First-principles data

BeGeN2 (space group Pna21)
functional: DD-RSH-CAM
theoretical band gap by DD-RSH-CAM: 5.75 eV
experimental value: BeGeN2 (Pmc21): band gap 4.9 eV (powder, diffuse reflectance)

8H-SiC (space group P63mc, No. 186)
functional: DD-RSH-CAM
theoretical band gap by DD-RSH-CAM: 2.88 eV
experimental value: band gap 2.86 eV (8H, indirect, exciton gap)

monoclinic MgGa2SnN4 (space group Pc, No. 7)
functional: DD-RSH-CAM
theoretical band gap by DD-RSH-CAM: 3.01 eV

zinc-blende MgSe (space group F-43m, No. 216)
functional: DD-RSH-CAM
theoretical band gap by DD-RSH-CAM: 4.55 eV
experimental value: band gap 4.05 eV (zinc blende, 300 K)